| crystal | space group | experiment | functional | shear modulus (isotropic average) [GPa] | aggregate Young's modulus [GPa] | isotropic Poisson's ratio | C<sub>11</sub> [GPa] | C<sub>12</sub> [GPa] | C<sub>13</sub> [GPa] |
|---|---|---|---|---|---|---|---|---|---|
| corundum-type dititanium trioxide | - | shear modulus = 94.5 GPa, Poisson's ratio = 0.303 (α-Al2O3 type, 300 K, Hill average of single-crystal constants, ultrasonic pulse) | r²SCANh | 93.7 | 244 | 0.300 | 338 | 131 | 149 |
| hexagonal Bi<sub>2</sub>Ge<sub>3</sub>O<sub>9</sub> | P6<sub>3</sub>/m | - | HSE06+D3, on the crystal relaxed again in that | 36.4 | 88.9 | 0.220 | 115 | 17.5 | 33.1 |
| alpha-hexaboron monoxide | - | shear modulus = 206 GPa (polycrystal), Young's modulus = 470 GPa (ceramic, 298 K, with <1% boron, extrapolated to zero porosity) | r²SCAN+rVV10 | 219 | 503 | 0.148 | 618 | 129 | 49.6 |
| gamma-trigermanium tetranitride | - | shear modulus = 188 GPa (laser ultrasonics) | MS2 | 176 | 430 | 0.217 | 403 | 178 | 178 |
| PbFeO(BO3) | Pnma | - | PBE+U | 28.7 | 73.0 | 0.272 | 43.8 | 33.3 | 52.4 |
| B2 caesium bromide | - | shear modulus = 8.8 GPa (cubic, 293 K, polycrystal average from single-crystal data), Young's modulus = 22.2 GPa (polycrystal, 300 K, Hill average computed from single-crystal elastic constants), Poisson's ratio = 0.266 (CsCl structure, 293 K, Hill average of single-crystal constants, ultrasonic pulse), C11 = 34.4 GPa (at 4.2 K, on a single crystal), C12 = 8.4 GPa (single crystal, 293 K, ultrasonic) | HSE06+D3 | 10.8 | 26.7 | 0.239 | 32.7 | 9.2 | 9.2 |
| tetragonal Mn<sub>7</sub>SiO<sub>12</sub> | I4<sub>1</sub>/acd | - | r²SCANh | 75.5 | 201 | 0.328 | 291 | 138 | 143 |
| monoclinic calcium titanosilicate (CaTiSiO<sub>5</sub>) | C2/c | - | optB88-vdW | 69.1 | 176 | 0.274 | 200 | 77.1 | 62.7 |